ZrCrMo₄N₆ (space group P3m1); DFT-PBE; near-Fermi-level density of states (DOS, window half-width ≈ 0.4 eV): 0.500 states/eV per atom; spin polarization P close to the Fermi level: 10.07 %; maximum site-projected spin moment: 1.420 μ_B
In2B2N3P (space group Pmm2); rev-vdW-DF2; volumetric mass density: 4.642 g/cm3; average nearest-neighbor distance: 1.713 Å; a: 2.624 Å; b lattice parameter: 5.518 Å; c: 8.011 Å; average first-shell bond length around the In site: 2.210 Å
MnSiO₄ (space group Cmmm), +1% biaxial strain in the (001) plane; DFT-PBE; a: 6.225 Å; b lattice parameter: 6.247 Å; c: 2.741 Å; volumetric mass density: 4.582 g/cm3; average nearest-neighbor distance: 1.822 Å; distance from manganese to the closest atom in its first coordination shell: 1.873 Å
PbZrO3 (space group Amm2), -1.2% biaxial strain in the (001) plane; PET-MAD-S 1.6 (machine-learned potential); strain energy E_s: 3.654 meV/atom; mean biaxial stress (tension positive): -3.375 GPa
Hf2Ta3C5 (space group R-3m); DFT-PBE; a: 3.211 Å; c: 39.34 Å; volumetric mass density: 13.61 g/cm3; average nearest-neighbor distance: 2.261 Å; distance from tantalum to the closest atom in its first coordination shell: 2.245 Å; longest Ta bond length in the first coordination shell: 2.254 Å
In₃V₃N₈ (space group P6̄); DFT-r2SCAN; volume per atom: 14.9 Å³/atom
HfZr2TiO8 (space group C222), +4.5% shear strain between [010] and [100]; rev-vdW-DF2; calculated E_g: 2.90 eV
La₂ScFeO₆ (space group Pm); PET-OMat-S (machine-learned potential); volume per atom: 15.8 Å³/atom
PbSi4C5 (space group P3m1); HSE06@PBE; calculated minimum direct band gap: 1.973 eV
Fe2AlB2 (space group Cmmm); DFT-PBEsol; near-Fermi-level density of states (DOS, window half-width ≈ 0.2 eV): 0.431 states/eV per atom; spin polarization P close to the Fermi level: -7.50 %; maximum site-projected spin moment: 1.329 μ_B [expt.: ordered moment = 1 μB (orthorhombic AlFe2B2 type, powder, for Fe, magnetometry)]
Cu₆AlSi (space group Pmm2); DFT-PBEsol; formation energy per atom: -0.16 eV atom⁻¹
In5AlP6 (space group Cm), -1% uniaxial strain along [001]; HSE06@PBE; calculated E_g: 1.70 eV
ordered Si₂.₅Ge₀.₅P₄ (space group Pm); DFT-r2SCAN; volumetric mass density: 2.675 g/cm3; average nearest-neighbor distance: 2.233 Å; a: 9.563 Å; b lattice parameter: 3.599 Å; c: 9.570 Å; β (conventional cell): 119.7 degrees
K₃TaNb₂O₉ (space group Cmmm), -1% uniaxial strain along [010]; PET-OMat-S+D3(BJ) (machine-learned potential); volume per atom: 13.0 Å³/atom
BaSrZr₂O₆ (space group P4/mmm); DFT-PBE; calculated minimum direct band gap: 3.546 eV
ZnSnN2 (space group R3m), +1.5% biaxial strain in the (11-20) plane; SevenNet-0 (machine-learned potential); volume per atom: 14.3 Å³/atom
ordered K₀.₄Na₀.₆I (space group I4/mmm); PET-MAD-S 1.6 (machine-learned potential); formation energy per atom: -1.68 eV atom⁻¹
W2Ti2SSe7 (space group Pm); DFT (LDA); near-Fermi-level density of states (DOS, window half-width ≈ 0.4 eV): 0.304 states/eV per atom
ZrGeO₄ (space group Pmn2₁), +3% biaxial strain in the (100) plane; DFT-PBE; reciprocal of the direction-averaged inverse hole effective mass: 2.067 m_e; strain energy E_s: 18.34 meV/atom; mean biaxial stress (tension positive): 8.282 GPa
Ge3Sn (space group P-4m2), -2.4% uniaxial strain along [110]; TPSS; near-Fermi-level density of states (DOS, window half-width ≈ 0.2 eV): 0.058 states/eV per atom; strain energy E_s: 3.117 meV/atom; uniaxial stress σ (positive in tension): -1.522 GPa
perovskite KZnF3 (space group Pm-3m); DFT-PBEsol; volumetric mass density: 4.030 g/cm3; average nearest-neighbor distance: 2.194 Å; a: 4.052 Å; average Zn-site bond length (6 nearest neighbors): 2.026 Å [expt.: density = 4.02 g/cm³ (perovskite), a = 4.055 Å]
ordered Ge₀.₂₅Si₀.₇₅ (space group P2/m), -2.4% biaxial strain in the (100) plane, other dimensions held; DFT-PBEsol (remark: without LO-TO splitting); highest Γ-point phonon frequency: 516 cm⁻¹ [expt.: Ge0.25Si0.75 (diamond-type random alloy, Fd-3m): highest zone-centre phonon = 502 cm⁻¹ (film, 300 K, Raman scattering)]
rhombohedral Bi2Se3 (space group R-3m), at 1.5 GPa; PBE+D3(BJ); volume per atom: 27.2 Å³/atom [expt.: Bi2Se3 (R-3m) at ambient pressure: volume = 28.38 Å³/atom (diffraction)]
epsilon-W₂C; WC; near-Fermi-level density of states (DOS, window half-width ≈ 0.2 eV): 0.583 states/eV per atom